formula	space group	system	experiment	theory	remark	result
InGa$_3$PSb$_3$	Amm2	-	-	DFT (PBEsol)	-	polycrystalline shear wave velocity 2.212 km s⁻¹; Θ$_D$ (elastic) 242.3 K
V2AlC	R3m	-	V2AlC (P63/mmc): formation enthalpy = -188 kJ/mol (give or take 0.037, at 298 K, from a reaction's equilibrium temperature)	DFT-LDA	doubtful: it includes the strain energy of another functional's geometry	formation energy from the elements -0.6 eV per atom
TiGaSi	Cmcm	-	-	r2SCAN meta-GGA	-	volume per atom 15 Å³/atom
K$_2$AlF$_5$	P4/mmm	-	-	HSE06 hybrid DFT	-	computed energy gap 8.5 eV
RuGe	P6/mmm	on the lattice of FeGe	-	r2SCAN+SOC	-	net spin moment 0.4 μ_B/atom
Zr$_4$GaSiC$_2$	P$\bar{6}$m2	-	-	AM05	-	volume per atom 16 Å³/atom
Sb2Te3	P21/m	-	Sb2Te3 (R-3m): density = 6.5 g/cm³ (300 K)	HSE06 hybrid DFT	-	crystal density 5.861 g/cm^3; ⟨d$_{NN}$⟩ 2.935 Å; a 7.515 Å; unit cell dimension b 4.254 Å; lattice parameter c 11.31 Å; angle between the a and c axes of the conventional cell 101.0 degrees
SrH$_4$O$_2$Br$_2$	C2/m	-	-	MACE-MPA-0 (machine-learned potential)	doubtful: it relaxed to a cell whose proportions differ from the given one's by over 8%	bulk modulus B$_0$ 17 GPa
LiSnAs	R-3m	-	-	rVV10	-	formation energy from the elements -0.4 eV per atom
BaAg$_2$SnS$_2$Se$_2$	C2	(001) biaxial strain, ε$_∥$ = +2%, ε$_⊥$ = 0	-	HSE06 hybrid DFT	-	⟨d$_{NN}$⟩ 2.584 Å; minimum distance from Ag to its nearest neighbors 2.470 Å; distance from silver to the furthest atom in its first coordination sphere 3.147 Å
RbLiTlSb	R3m	-	-	r2SCAN meta-GGA	-	conduction-band effective mass 0.30 m₀
RbRhTe$_2$	R$\bar{3}$m	-	-	SevenNet-0 (machine-learned potential)	-	Voigt–Reuss–Hill shear modulus 12.43 GPa; Young's modulus (Voigt–Reuss–Hill average) 33.81 GPa; C$_{11}$ 66.28 GPa; C$_{12}$ 35.90 GPa; C$_{13}$ 29.54 GPa; C$_{33}$ 47.98 GPa
Zn2SnSiN4	I-4	-	-	r2SCAN meta-GGA	-	orientationally averaged effective hole mass (harmonic average) 1.158 m₀
VWP$_2$	Pmc2$_1$	-	-	HSE06 hybrid DFT	-	computed energy gap 0.0 eV
MgScNO	P4/mmm	at a pressure of 3 GPa	-	r2SCAN meta-GGA	-	relative volume change -1.525 %
CdHg$_3$ZnS$_5$	Imm2	at a pressure of 2 GPa	-	PET-MAD-S 1.6 (machine-learned potential)	without LO-TO splitting	highest phonon wavenumber at q = 0 (without LO–TO splitting) 298 cm⁻¹
PbGe	Imm2	-	-	r2SCAN meta-GGA	-	volume per atom 32 Å³/atom
BaAsF	Cmcm	-1% biaxial strain in the (001) plane	-	PET-MAD-S 1.6 (machine-learned potential)	-	volume per atom 24 Å³/atom
GaB$_2$N$_2$P	I$\bar{4}$m2	-	-	vdW-DF2	-	computed energy gap 1.3 eV
Li$_2$TiF$_6$	P$\bar{3}$1m	+3.38% shear, axes [0001] and [1$\bar{1}$00]	-	DFT (PBEsol)	-	static dielectric constant κ 12
Co$_4$Al$_4$SiGe$_3$	I4mm	-	-	DFT (PBEsol)	-	formation energy from the elements -0.4 eV per atom
Hf$_3$S$_5$Te	P31m	-	-	rVV10	-	bulk modulus B$_0$ 33 GPa
Mn$_2$FeIn	F$\bar{4}$3m	-	-	MACE-MPA-0 (machine-learned potential)	not the ground state	minimum optical phonon frequency ω$_{min}$ at the Γ point (imaginary modes negative) 151.2 cm⁻¹
SrGa2Se2Te2	Cccm	-	-	DFT (PBEsol)	-	formation energy from the elements -0.9 eV per atom